Calculated properties

crystal & space group & case & method & remark & result & observed \\
\hline
triclinic Al$_{11}$MnLa & P$\bar{1}$ & Hg incorporated on the Al sublattice (next to 10 Al), 1/22 substitution & HSE06 & - & substitution energy E$_{sub}$ 0.48 eV & - \\
tetragonal ZrYAs & P4/nmm & P incorporated on the As sublattice, 1/8 substitution & MACE-MPA-0 (machine-learned potential) & - & substitution energy E$_{sub}$ -0.11 eV & - \\
orthorhombic Ni$_3$Fr$_2$S$_4$ & Fmmm & (1 1 0) surface plane, t$_{film}$ = 7.6 Å & PBEsol & - & largest atomic spin magnetic moment 0.459 Bohr magnetons & - \\
In3N2P & R3 & Ge substituting for In (site 3 of 4), 1 in 12 & HSE06 & - & computed energy gap between occupied and unoccupied states 0.000 eV & - \\
trigonal Au$_2$ScYGe$_2$ & P3m1 & (11$\bar{2}$0) surface plane, t$_{film}$ = 4.4 Å & PET-MAD-S 1.6 (machine-learned potential) & - & E$_{surf}$ 1.25 J m-2 & - \\
cubic Mg$_3$Ga & Pm$\bar{3}$m & - & BEEF-vdW & - & volume per atom 20.8 Å^3/atom & - \\
hexagonal Ru$_2$B$_3$ & P6$_3$/mmc & Na incorporated on the Ru sublattice, 1/16 substitution & r2SCAN+D3(BJ) & - & mean density of states in a window of roughly ±0.4 eV centred on E$_F$ 0.194 states/eV per atom & - \\
In6GaAs7 & I-4m2 & neutral As vacancy (site 2 of 4), 28-atom cell & r²SCAN & - & average outward displacement of the defect's nearest neighbors -0.128 angstrom; displacement d$_{max}$ of the most displaced host atom 0.754 angstrom & - \\
tetragonal PtTi$_2$ & I4/mmm & (1 0 0) surface plane, t$_{film}$ = 9.4 Å & r²SCAN & - & E$_{surf}$ 2.38 J m-2 & - \\
monoclinic Zn$_3$BeSeTe$_3$ & Cm & - & PBEsol+D3(BJ) & - & computed E$_{gap}$ 1.04 eV & - \\
tetragonal Al$_4$Ni$_3$Pt & I4/mmm & neutral antisite Ni on the Pt sublattice, 32-atom simulation cell, with respect to the elemental phases & PBEsol & - & energy of formation 0.65 eV & - \\
orthorhombic IrGe$_4$ & Ccce & (0 0 1) surface plane, t$_{film}$ = 5.7 Å & r2SCAN+SOC & - & work function Φ 4.26 eV & - \\
tetragonal In$_4$SbTe$_3$ & I4/mmm & (1 0 0) surface plane, t$_{film}$ = 9.2 Å & r2SCAN+SOC & - & work function Φ 4.36 eV & - \\
tetragonal ZnCu$_4$Ni$_4$ & I4/mmm & - & PET-OMat-S (machine-learned potential) & without LO-TO splitting & highest-frequency Γ mode without LO–TO splitting 249 cm⁻¹ & - \\
tetragonal HgAg$_2$GeTe$_4$ & I$\bar{4}$ & Co incorporated on the Ag sublattice (site 1 of 2), 1/8 substitution & r²SCAN & doubtful: the moment doesn't fit the electron count, so bands are partly filled on this k-mesh & total spin magnetic moment of the cell 2.37 Bohr magnetons; largest atomic spin magnetic moment 2.135 Bohr magnetons & - \\
orthorhombic La$_3$PSe$_2$ & Immm & - & PET-OMat-S (machine-learned potential) & - & shear modulus (VRH average) 34.31 GPa; E$_{Hill}$ 87.93 GPa; Poisson's ratio (Voigt–Reuss–Hill average) 0.281; longitudinal sound speed in the polycrystalline material 4.352 km s⁻¹; polycrystalline transverse sound velocity 2.401 km s⁻¹; Θ$_D$ (elastic) 261.8 K & - \\
orthorhombic Rh$_2$SrB$_2$ & Fddd & Ta incorporated on the Sr sublattice, 1/8 substitution & HSE06 & - & mean density of states in a window of roughly ±0.4 eV centred on E$_F$ 0.255 states/eV per atom & - \\
monoclinic Zn$_4$AuPd$_3$Sr$_4$ & Pm & - & r²SCAN & - & incompressibility 58 GPa & - \\
YPt2B2C & I4/mmm & - & HSE06 & - & c$_{33}$ 395.7 GPa; c$_{44}$ 66.69 GPa; Poisson's ratio (Voigt–Reuss–Hill average) 0.312 & - \\
tetragonal Ga$_3$AgBa & I4mm & - & PBEsol & without LO-TO splitting & highest-frequency Γ mode without LO–TO splitting 173 cm⁻¹ & - \\
tetragonal ordered CdSe$_{0.5}$Te$_{0.5}$ & P4/nmm & - & r2SCAN+D4 & - & mean density of states in a window of roughly ±0.2 eV centred on E$_F$ 0.219 states/eV per atom & - \\
GaAl2PAs2 & Immm & (001) surface, 11.3 Å film & optB88-vdW & doubtful: it includes the strain energy of another functional's geometry & E$_{surf}$ 0.77 J m-2 & - \\
orthorhombic SnBa$_3$O & Imma & - & r²SCAN & - & a-axis length 7.733 angstrom; b-axis lattice constant 10.94 angstrom; unit-cell parameter c 7.742 angstrom & a = 7.676, b = 10.856, c = 7.676 Å (single crystal, 100 K, single-crystal XRD, on the paper's own axes) \\
rhombohedral ScYSe$_2$ & R$\bar{3}$m & S incorporated on the Se sublattice, 1/14 substitution & PBEsol & - & substitution energy E$_{sub}$ -0.74 eV & - \\
NpPd2Si2 & I4/mmm & (100) surface, 6.0 Å film & rVV10 & not the ground state & magnetic moment per atom 0.84 μ_B/atom & - \\
orthorhombic InCu$_4$La & Cmmm & - & PBEsol & - & computed E$_{gap}$ 0.00 eV & - \\
PtOF$_2$ & - & Se incorporated on the F sublattice (2-fold site) in a sheet, 1/16 substitution & SOGGA & - & total spin magnetic moment of the cell 1 Bohr magnetons; largest atomic spin magnetic moment 0.443 Bohr magnetons & - \\
Sr2Ag4GaSn3 & C222 & Na substituting for Sr, 1 in 6 & r²SCAN & - & mean density of states in a window of roughly ±0.4 eV centred on E$_F$ 0.457 states/eV per atom & - \\
tetragonal Al1 Cd1 Cu1 Hg1 S4 & I-4 & - & PBEsol & - & polycrystalline transverse sound velocity 2.168 km s⁻¹; Θ$_D$ (elastic) 261.9 K & - \\
Cd4HgS2Se3 & Cm & neutral Se vacancy (next to 4 Cd), 30-atom cell & r²SCAN & - & average outward displacement of the defect's nearest neighbors -0.345 angstrom; displacement d$_{max}$ of the most displaced host atom 0.681 angstrom & - \\
NdScO4 & Cm & - & r²SCAN & - & magnetic moment per atom 0.50 μ_B/atom & - \\
NbNi2Al & P63/mmc & - & PET-OMat-S (machine-learned potential) & - & c$_{44}$ 73.48 GPa; Poisson's ratio (Voigt–Reuss–Hill average) 0.293; longitudinal sound speed in the polycrystalline material 6.291 km s⁻¹; polycrystalline transverse sound velocity 3.401 km s⁻¹; Θ$_D$ (elastic) 472.5 K & NbNi2Al (Heusler, Fm-3m): Debye temperature = 300 K \\